Computed values

According to RPA@r²SCAN, Heusler SnPd2Ti (Fm-3m) has an E_form of -0.69 eV/atom.
According to optB88-vdW, ordered ZrS0.25Se1.75 (P3m1) has a calculated minimum vertical band gap of 0.876 eV.
According to PET-OMat-S (machine-learned potential), H-phase AlTi2N has an E_form of -1.20 eV/atom.
According to DFT-PBEsol, PdCaSb2O6 (R3) has a ρ of 5.692 g/cm³, a mean nearest-neighbour distance of 2.044 Å, a cell length a of 5.792 Å, a c-axis lattice parameter of 14.64 Å and an average Sb-site bond length (6 nearest neighbors) of 2.393 Å.
According to DFT-HSE06, SnRhSr (P4/nmm) has an elastic stiffness c33 of 61.43 GPa, an elastic stiffness c44 of 24.24 GPa, a νH of 0.248, a longitudinal wave speed cL in a polycrystal of 3.787 km s⁻¹, a speed of sound (shear waves, polycrystal) of 2.192 km s⁻¹ and a θD from elastic constants of 245.2 K.
At the MS0 level, SnSi2Ge3 (P3m1) shows a cell volume per atom of 23.6 Å^3/atom.
At the LAK level, CuAg (Pm-3m) (remark: doubtful) shows an average vF of 10.91 10⁵ m/s.
According to r²SCAN+SOC, Ba2ZrNbO6 (Fm-3m) (at 2 GPa) has an electronic density of states near the Fermi level (within about 0.2 eV) of 0.217 states/eV per atom.
According to LAK, GaCuTiSc (P4mm) has a cell volume per atom of 17.0 Å^3/atom.
At the DFT-r2SCAN level, Tl3NaBr4 (Cmmm) (+2% axial strain in the [010] direction) shows a min. optical phonon freq. at Γ (imag. as negative) of 23.57 cm^-1, an average high-frequency dielectric constant of 4.072 and an orientationally averaged refractive index in the long-wavelength limit of 2.018.
At the PET-OMat-S (machine-learned potential) level, LiCdPTe4 (I-4) shows a G_Hill of 5.13 GPa, a Young's modulus (Voigt–Reuss–Hill average) of 13.82 GPa, an elastic stiffness c11 of 25.54 GPa, an elastic stiffness c12 of 9.45 GPa, an elastic stiffness c13 of 11.93 GPa and an elastic stiffness c33 of 18.93 GPa.
At the optB88-vdW level, AlTa (P6_3/mmc) shows a cell volume per atom of 17.3 Å^3/atom.
At the r²SCAN+rVV10 level, Co4Ru3Ni (C222) shows a net magnetic moment μ of 1.20 μB per atom.
According to HSE12, YLaO2H2 (P-4m2) (1/1 superlattice) has a hole effective mass (harmonic mean over directions) of 1.539 mₑ.
At the DFT-PBEsol level, Y2Si3Ge (C2221) shows an E_form of -0.61 eV/atom.
According to r²SCAN+D3(BJ)-ATM, CsSbCl6 (R-3) (+1.2% biaxial strain in the (0001) plane) has a min. optical phonon freq. at Γ (imag. as negative) of 42.22 cm^-1, an average high-frequency dielectric constant of 2.934, an orientationally averaged refractive index in the long-wavelength limit of 1.713 and an optical birefringence (extraordinary minus ordinary) of 0.028.
According to DD-RSH-CAM, Al3P2As (P-4m2) (under 1 GPa pressure) has a calculated bandgap energy of 2.19 eV.
According to DFT-PBEsol, Mn3CoB2 (Fmm2) (constrained to the PdMn3B2 lattice) has a min. optical phonon freq. at Γ (imag. as negative) of 66.15 cm^-1.
According to sX-LDA, B2 PdCu (Pm-3m) has an electronic density of states near the Fermi level (within about 0.2 eV) of 0.151 states/eV per atom and an average vF of 13.27 10⁵ m/s.
According to DFT (LDA), scheelite-type lutetium orthovanadate (I4_1/a) has a cell volume per atom of 10.8 Å^3/atom. As measured, LuVO4 (I41/amd) has a volume of 12.80 Å³/atom (298 K, diffraction).
At the DFT-PBEsol level, NiIrZrLi (F-43m) shows a bulk elastic modulus of 150 GPa.
According to PET-MAD-S 1.6 (machine-learned potential), ordered ZnS0.25Se0.75 (P-4m2) has a directionally averaged lattice thermal conductivity κL at 300 K of 16.52 W/m-K, a basal-plane (⊥ c) lattice thermal conductivity at T = 300 K of 17.30 W/m-K, a lattice thermal conductivity κL along c at 300 K of 14.97 W/m-K and a mean κ_lat of the monoisotopic crystal at T = 300 K of 17.31 W/m-K.
According to DFT-r2SCAN, Ga2CO (R-3m) (constrained to the Al2CO lattice) has a min. optical phonon freq. at Γ (imag. as negative) of 75.36 cm^-1.
At the DFT (LDA) level, KNaTa2O6 (Fm-3m) shows a cell volume per atom of 12.2 Å^3/atom.
At the DFT-r2SCAN level, C2CuN2S2 (P2_1/c) shows a largest local spin magnetic moment μ_spin of 0.516 μ_B. When C2CuN2S2 (triclinic chain structure, P-1) is measured, the ordered moment is 0.3 μB (for Cu, 1.4 K, powder neutron diffraction).
At the vdW-DF level, AgScLa2 (P4mm) shows a cell volume per atom of 29.9 Å^3/atom.
According to DFT-r2SCAN, FeB-type MnB (Pnma) (-2% biaxial strain in the (100) plane) has a cell length a of 5.574 Å, a b-axis length of 2.898 Å, a c-axis lattice parameter of 4.025 Å, a ρ of 6.718 g/cm³, a mean nearest-neighbour distance of 1.957 Å and a minimum first-shell distance around Mn of 2.139 Å. Experiment gives MnB (Pnma) a = 5.56, b = 2.977, c = 4.145 Å (diffraction, on the paper's own axes). Experiment gives unstrained MnB (Pnma) a density of 6.2 g/cm³ (288 K).
At the DFT-PBEsol level, SnPdBaSi2 (I4mm) (under +1.5% shear between [001] and [110]) shows a min. optical phonon freq. at Γ (imag. as negative) of 84.98 cm^-1.
According to AM05, Sc6Pt4AlGa (C2/m) (remark: doubtful: it includes the strain energy of another functional's geometry) has an E_mix (ref. Sc3Pt2Al and Sc3Pt2Ga, both Immm) of 0.932 meV/atom.
According to AM05, AgSr2LiAs2 (P-6m2) (remark: doubtful: the gap is so narrow that the bands may be inverted) has a hole effective mass (harmonic mean over directions) of 0.059 mₑ.
According to MACE-MPA-0 (machine-learned potential), InAuLaCa (F-43m) has a longitudinal wave speed cL in a polycrystal of 3.237 km s⁻¹, a speed of sound (shear waves, polycrystal) of 1.608 km s⁻¹ and a θD from elastic constants of 177.3 K.
According to HISS, indium antimonide (P4/nmm) has a calculated bandgap energy of 0.00 eV. Experiment gives InSb (cubic, F-43m) a band gap of 0.18 eV (300 K).